Computed values

Crystal & Symmetry & System & Functional & Remark & Volume per atom [Å^3/atom] & lab value \\
\hline
B1 YSb & - & P = 2 GPa & PET-OMAD-S (machine-learned potential) & - & 28 & YSb (Fm-3m) at ambient pressure: volume 29.28 Å³/atom (diffraction) \\
ScVMo$_{2}$ & P2/m, no. 10 & - & r2SCAN meta-GGA & - & 16 & - \\
InScAlN$_{3}$ & P3m1, no. 156 & - & PET-MAD-S 1.6 (machine-learned potential) & - & 13 & - \\
wurtzite CuI & P63mc & +1% uniaxial strain along [0001] & GFN1-xTB (tight binding) & - & 30 & unstrained CuI (P63mc): volume 28.51 Å³/atom (diffraction) \\
CrFeAs$_{2}$ & P$\bar{3}$m1, no. 164 & - & MACE-MPA-0 (machine-learned potential) & doubtful: it relaxed to a cell whose proportions differ from the given one's by over 8% & 15 & - \\
hcp Co & P63/mmc & -3% biaxial strain in the (0001) plane & SevenNet-l3i5 (machine-learned potential) & - & 10 & unstrained Co (P63/mmc): volume 11.08 Å³/atom (diffraction) \\
Li2La2Ti3Se10 & I4/mmm & at 4 GPa & PET-OMAD-S (machine-learned potential) & - & 20 & - \\
33R-SiC & R3m & +1.5% uniaxial strain along [11-20] & r2SCAN meta-GGA & - & 10 & unstrained SiC (P3m1): volume 10.33 Å³/atom (diffraction) \\
FeO & Fm$\bar{3}$m, no. 225 & R$\bar{3}$m before relaxation & CHGNet 0.3.0 (machine-learned potential) & - & 11 & volume 10.12 Å³/atom (298 K, diffraction) \\
AuIn$_{3}$As$_{2}$Se$_{2}$ & P$\bar{4}$m2, no. 115 & - & DFT (PBEsol) & - & 28 & - \\
ordered Ta$_{2.5}$Nb$_{2.5}$Si$_{3}$ & I$\bar{4}$, no. 82 & +2.4% biaxial strain parallel to (001) & DFT (PBE) & - & 17 & - \\
SnZnSeTe & Pm & -1% biaxial strain in the (001) plane & PET-OMat-S (machine-learned potential) & - & 31 & - \\
RbLiTa2O6 & R3m & - & DFT (PBEsol) & - & 13 & - \\
ordered Hf$_{0.25}$Zr$_{0.25}$Ti$_{0.5}$O$_{2}$ & P422, no. 89 & uniaxial [110] strain of -1.5% & MACE-MPA-0 (machine-learned potential) & - & 11 & - \\
CuZn$_{3}$O$_{4}$ & P3m1, no. 156 & - & DFT (PBEsol) & - & 12 & - \\
W4SSe7 & P3m1 & +2% biaxial strain in the (0001) plane & PBE+D3(BJ) & - & 20 & - \\
NbSSe & P$\bar{3}$m1, no. 164 & - & GFN1-xTB (tight binding) & doubtful: it relaxed to a cell whose proportions differ from the given one's by over 8% & 17 & - \\
AgCu$_{2}$In & F$\bar{4}$3m, no. 216 & - & PET-OMat-S (machine-learned potential) & - & 16 & - \\
Y$_{2}$CdSe$_{4}$ & Fd$\bar{3}$m, no. 227 & P = 2 GPa & DFT-LDA & - & 26 & - \\
ordered Na$_{0.5}$Li$_{0.5}$MgF$_{3}$ & Amm2, no. 38 & +2% biaxial strain parallel to (100) & PBEsol+D3 & - & 11 & - \\
Na$_{2}$LiBi$_{3}$S$_{6}$ & P2/m, no. 10 & - & DFT (PBEsol) & - & 22 & - \\
GeSiN$_{2}$O & Cm, no. 8 & - & SevenNet-0 (machine-learned potential) & - & 13 & - \\
ordered TiSi$_{0.75}$Ge$_{0.25}$ & P2/m, no. 10 & - & PET-MAD-S 1.6 (machine-learned potential) & - & 15 & - \\
TiV2NbSi4 & Pmm2 & - & PET-MAD-S 1.6 (machine-learned potential) & - & 14 & - \\